{"formula": "monoclinic NbTaO₅", "sg": "P2₁/m", "case": "(001)-plane biaxial strain: +0.8%", "xc": "HSE06@PBE", "theoretical band gap [eV]": 4.14}
{"formula": "zinc-blende SiGe", "sg": "F-43m", "xc": "DFT-LDA", "incompressibility [GPa]": 86}
{"formula": "trigonal ZrTeSe", "sg": "P3m1", "xc": "r²SCAN", "remark": "doubtful: it includes the strain energy of another functional's geometry", "formation energy from the elements [eV per atom]": -1.29}
{"formula": "hexagonal ReWSe₄", "sg": "P6̄m2", "case": "pressurized to 3 GPa", "xc": "PBE+D3(BJ)", "N(E) within ~0.2 eV of E_F [states/eV per atom]": 0.510, "maximum local spin moment [Bohr magnetons]": 0.000}
{"formula": "monoclinic P₂TeO₈", "sg": "C2/m", "xc": "MACE-MPA-0+D3(BJ) (machine-learned potential)", "remark": "without LO-TO splitting", "highest optical phonon frequency at Γ [cm-1]": 1203}
{"formula": "orthorhombic TiP₂S₆", "sg": "Fdd2", "xc": "PET-MAD-S 1.6 (machine-learned potential)", "formation energy from the elements [eV per atom]": -0.74}
{"formula": "monoclinic AlGa₅N₆", "sg": "Cm", "case": "-3.6% [010] uniaxial strain", "xc": "DFT-LDA", "harmonic mean of the directional hole effective masses [m_0]": 0.479}
{"formula": "LiY3Pd2Cd2", "sg": "R-3m", "xc": "WC", "N(E) within ~0.2 eV of E_F [states/eV per atom]": 0.871}
{"formula": "rhombohedral ordered Sn₀.₂₅Ge₀.₆₂₅Si₀.₁₂₅", "sg": "R3m", "case": "(0001)-plane biaxial strain: -2%", "xc": "GGA-PBEsol", "mean atomic volume [A^3/atom]": 24.5}
{"formula": "TiWAl4", "sg": "Amm2", "xc": "DFT-LDA", "N(E) within ~0.2 eV of E_F [states/eV per atom]": 0.597}
{"formula": "titanium dioxide-B", "xc": "r²SCAN", "mean Ti-site bond distance (CN = 6) [angstrom]": 1.979}
{"formula": "B2 NiAl", "sg": "Pm-3m", "case": "+1.5% biaxial strain in the (001) plane", "xc": "revPBE", "N(E) within ~0.2 eV of E_F [states/eV per atom]": 0.444, "⟨v_F⟩ [10⁵ m/s]": 7.023, "mean in-plane stress σ_∥ (positive = tensile) [GPa]": 2.191}
{"formula": "Sb2SSeTe", "case": "sheet, +1.5% biaxial strain in its plane", "xc": "DFT-LDA", "remark": "doubtful", "theoretical lowest direct bandgap [eV]": 1.073}
{"formula": "tetragonal rhodium dioxide", "sg": "I4₁/amd", "experiment": "RhO2 (P42/mnm): formation enthalpy = -244.9 kJ/mol, or -0.8462 eV/atom (powder, 298.15 K, solid-state EMF cell)", "xc": "r²SCAN", "remark": "doubtful: it includes the strain energy of another functional's geometry", "formation energy from the elements [eV per atom]": -0.76}
{"formula": "cubic InAgAuPd", "sg": "F4̄3m", "case": "(111)-plane biaxial strain: -0.75%", "xc": "LDA (VWN)", "N(E) within ~0.2 eV of E_F [states/eV per atom]": 0.312, "⟨v_F⟩ [10⁵ m/s]": 11.76}
{"formula": "monoclinic NiPt₇", "sg": "P2/m", "case": "(001) plane strained biaxially by +2%, remaining dimensions unchanged", "xc": "GGA-PBEsol", "N(E) within ~0.2 eV of E_F [states/eV per atom]": 1.775, "spin polarisation near the Fermi level [%]": -20.67, "maximum local spin moment [Bohr magnetons]": 0.815, "strain energy [meV atom⁻¹]": 21.23, "mean in-plane stress σ_∥ (positive = tensile) [GPa]": 10.96}